Computed values

Q: What does PET-OMat-S (machine-learned potential) give for MoP<sub>2</sub> (#36)?
A: The cell volume per atom is 15 Å^3/atom.

Q: What does r²SCAN+rVV10 give for WSnSSe<sub>2</sub>Te (#156)?
A: The cell volume per atom is 24 Å^3/atom.

Task: estimate the EAM (force field) result for Fe<sub>2</sub>Pt<sub>3</sub>Ni<sub>2</sub> (#160).
Answer: cell volume per atom 13 Å^3/atom

Q: What does MACE-MPA-0 (machine-learned potential) give for Na<sub>2</sub>PbSnO<sub>4</sub> (#187)?
A: The cell volume per atom is 16 Å^3/atom.

Q: What does GGA-PBEsol give for Mg<sub>3</sub>Y<sub>2</sub>CuAu (#5) (C2 ordering)?
A: The cell volume per atom is 23 Å^3/atom.

Q: What does HISS give for ZrMoSi<sub>2</sub>C<sub>4</sub> (#156)?
A: The cell volume per atom is 12 Å^3/atom.

Task: estimate the r²SCAN result for PdNiIn<sub>4</sub> (#123).
Answer: cell volume per atom 21 Å^3/atom

Task: estimate the AM05 result for tetragonal WO<sub>3</sub> (#129).
Answer: cell volume per atom 14 Å^3/atom
As measured, WO3 (P4/nmm) has a volume of 13.83 Å³/atom (diffraction).

Q: What does GGA-PBEsol give for Pb3SnS2Se2 (Pmm2)?
A: The cell volume per atom is 27 Å^3/atom.

Task: estimate the r²SCAN result for W<sub>2</sub>MoCo<sub>2</sub>Ni<sub>7</sub> (#12) (biaxially strained by -4.5% in the (010) plane).
Answer: cell volume per atom 11 Å^3/atom

Task: estimate the HSE result for LaCuAuGa<sub>2</sub> (#119).
Answer: cell volume per atom 20 Å^3/atom

Task: estimate the LDA result for rock-salt SnTe (uniaxial strain ε = +0.5% along [111]).
Answer: cell volume per atom 31 Å^3/atom
In the lab, unstrained SnTe (Fm-3m) shows a volume of 31.11 Å³/atom (diffraction).